GaAlZn$_{3}$CdNa$_{2}$Se$_{8}$ (P1) by MACE-MPA-0 (machine-learned potential) -> shear modulus (VRH average) 14.24 GPa, Young's modulus E in the Hill approximation 38.29 GPa, ν$_{H}$ 0.344, speed of sound (longitudinal, polycrystalline) 3.752 km s⁻¹, transverse acoustic velocity v$_{T}$ in polycrystalline form 1.828 km s⁻¹, Θ$_{D}$ (elastic) 205.4 K
CuRh$_{2}$W (Pmmm) by SOGGA11 -> mean density of states in a window of roughly ±0.2 eV centred on E$_{F}$ 0.535 states/eV per atom, mean Fermi velocity ⟨v$_{F}$⟩ 5.861 10⁵ m/s, direction-averaged Drude plasma frequency 6.109 eV, orientation-averaged ρλ product 8.354 10⁻¹⁶ Ω m²
Sc$_{2}$Y$_{4}$ZnMgN$_{2}$ (I4/mmm) by SevenNet-l3i5 (machine-learned potential) -> shear modulus (VRH average) 39.73 GPa, Young's modulus E in the Hill approximation 101.8 GPa, maximum zone-centre vibrational frequency of the computational cell 416.3 cm-1, ν$_{H}$ 0.282, speed of sound (longitudinal, polycrystalline) 5.433 km s⁻¹, transverse acoustic velocity v$_{T}$ in polycrystalline form 2.995 km s⁻¹
PbBaSO$_{6}$ (P312), lattice parameters set to RaPbSO$_{6}$ values by TASK -> theoretical E$_{g}$ 2.51 eV
Sn$_{2}$GeSi (C2) by DFT-PBEsol -> mean density of states in a window of roughly ±0.2 eV centred on E$_{F}$ 0.020 states/eV per atom, shear modulus (VRH average) 34.92 GPa, Young's modulus E in the Hill approximation 86.97 GPa, ν$_{H}$ 0.245, calculated Vickers hardness (empirical relation) 5.273 GPa, speed of sound (longitudinal, polycrystalline) 4.496 km s⁻¹
Al$_{3}$GaN$_{4}$ (P$\bar{4}$3m), (111) plane strained biaxially by +1.5% by DFT-HSE06 -> theoretical minimum direct energy gap 4.502 eV [experiment: Al0.75Ga0.25N (alloy, wurtzite, P63mc): band gap = 5.25 eV (film, 300 K, deep-UV photoluminescence)]
Ca$_{5}$Se$_{4}$Te (I4/m) by DFT-r2SCAN -> heat of formation -2.22 eV per atom
W$_{4}$Si$_{3}$Ge (C2/m) by DFT-r2SCAN -> mean density of states in a window of roughly ±0.2 eV centred on E$_{F}$ 0.539 states/eV per atom
Pt$_{2}$Hf$_{2}$Se$_{7}$Te (P3m1), at p = 4 GPa by DFT-HSE06 -> theoretical E$_{g}$ 0.00 eV
RbCN (Pmmn) by revPBE0 -> theoretical E$_{g}$ 7.87 eV
InAsO$_{4}$ (I$\bar{4}$) by DFT-PBEsol -> heat of formation -1.30 eV per atom [experiment: InAsO4 (phase not stated): formation enthalpy = -233.8 kcal/mol (298 K)]
CoRbSe$_{2}$ (I$\bar{4}$m2) by DFT (LDA) (remark: doubtful) -> mean Fermi velocity ⟨v$_{F}$⟩ 3.177 10⁵ m/s